Simulation summary

* TaFe$_{2}$Ni$_{2}$Zn (Imm2), 1 + 1 superlattice: r2SCAN magnetization M 0.89 μ_B/atom
* Ce$_{2}$NiZn$_{3}$ (Pmm2): PBEsol magnetization M 0.08 μ_B/atom
* KGdS$_{2}$ (R-3m): PBEsol magnetization M 1.75 μ_B/atom
* Zn$_{2}$VS$_{4}$ (I-4): SCAN magnetization M 0.14 μ_B/atom
* TiCo$_{3}$ (I4/mmm): PBEsol (remark: doubtful) magnetization M 0.14 μ_B/atom
* Co$_{3}$Ru$_{3}$Al$_{5}$Ge (Cmmm), 2 + 2 superlattice: v2-sregTM magnetization M 0.06 μ_B/atom
* Cs$_{2}$NiRhS$_{4}$ (P2/c), 2 + 2 superlattice: r2SCAN magnetization M 0.12 μ_B/atom
* Sc$_{6}$Ru$_{4}$FeCo (P4/mmm), 1 + 1 superlattice: r2SCAN magnetization M 0.19 μ_B/atom
* Y$_{2}$Co$_{3}$RuGe$_{4}$ (P-4m2): r2SCAN magnetization M 0.10 μ_B/atom
* SnMoO$_{4}$ (I4$_{1}$md): HSE06 magnetization M 0.33 μ_B/atom
* MnCoFe$_{2}$ (P4/mmm), 2 + 2 superlattice: r2SCAN magnetization M 2.16 μ_B/atom
* CrCoCuIn (P4/nmm), 1 + 1 superlattice: BEEF-vdW magnetization M 1.02 μ_B/atom
* CoPt3 (Pm-3m): MVS magnetization M 0.94 μ_B/atom; vs expt.: saturation moment per atom = 0.7 μB
* Mo$_{3}$MnSn$_{2}$C$_{2}$ (P3m1): HLE17 magnetization M 0.34 μ_B/atom
* Ti4Fe2IrRh (P4/nmm), 2 + 2 superlattice: r2SCAN magnetization M 0.21 μ_B/atom
* CrMnAs$_{2}$ (Pmn2$_{1}$): PBEsol magnetization M 0.75 μ_B/atom
* TiCrMo$_{2}$C$_{2}$N$_{2}$ (P-3m1), 2 + 2 superlattice: r2SCAN magnetization M 0.11 μ_B/atom
* Mn$_{2}$SSe$_{2}$, 2D slab: rVV10 magnetization M 1.55 μ_B/atom
* Co$_{2}$PtPdCuSi (Pmm2), 1 + 1 superlattice: PBEsol+SOC magnetization M 0.45 μ_B/atom
* Na$_{2}$TiAlTe$_{4}$ (P-3m1), 2 + 2 superlattice: r2SCAN magnetization M 0.12 μ_B/atom
* Nd2InAl (P4/mmm): HSE06 (remark: doubtful: the cell isn't fully relaxed) magnetization M 1.55 μ_B/atom
* CuCrTe$_{2}$ (R-3m): optB88-vdW magnetization M 0.75 μ_B/atom
* TiCoPdIn (P4/nmm): v2-sregTM magnetization M 0.16 μ_B/atom
* Sc2Ru3Co (R-3m): optB88-vdW magnetization M 0.09 μ_B/atom
* Fe$_{2}$RbSe$_{2}$ (I4/mmm): SOGGA magnetization M 1.16 μ_B/atom
* Ba2Mg4CoPt (C2/m), 2 + 2 superlattice: r2SCAN magnetization M 0.18 μ_B/atom
* Y$_{3}$TiO (Pm-3m): PBEsol (remark: doubtful) magnetization M 0.15 μ_B/atom
* FeCoPt$_{6}$ (Fm-3m), 1 + 1 superlattice: PBEsol magnetization M 0.86 μ_B/atom
* CaIrO$_{3}$ (Cmcm): vdW-DF-cx magnetization M 0.10 μ_B/atom; vs expt.: saturation moment per atom = 0.008 μB (polycrystal, 5 K, SQUID magnetometry)
* Mn2Co2SiGe (P-6m2), 1 + 1 superlattice: r2SCAN magnetization M 1.40 μ_B/atom
* Ta$_{2}$VFe (P4/mmm): WC magnetization M 0.06 μ_B/atom
* Ba$_{2}$Co$_{3}$Rh$_{3}$Pb$_{4}$ (P6/mmm), 2 + 2 superlattice: LDA magnetization M 0.09 μ_B/atom